Simulation summary

formula, symmetry, expt., functional, average volume per atom [A^3/atom]
CuAs2O4, P4_2/mbc, volume 14.69 Å³/atom (diffraction), PET-OMat-S+D3(BJ) (machine-learned potential), 15
SrAu3Ni2, P6/mmm, -, r²SCAN, 18
SnSc2Se2Te2, P1, -, HSE, 28
Hg4SSeTe2, Fmm2, -, r²SCAN, 32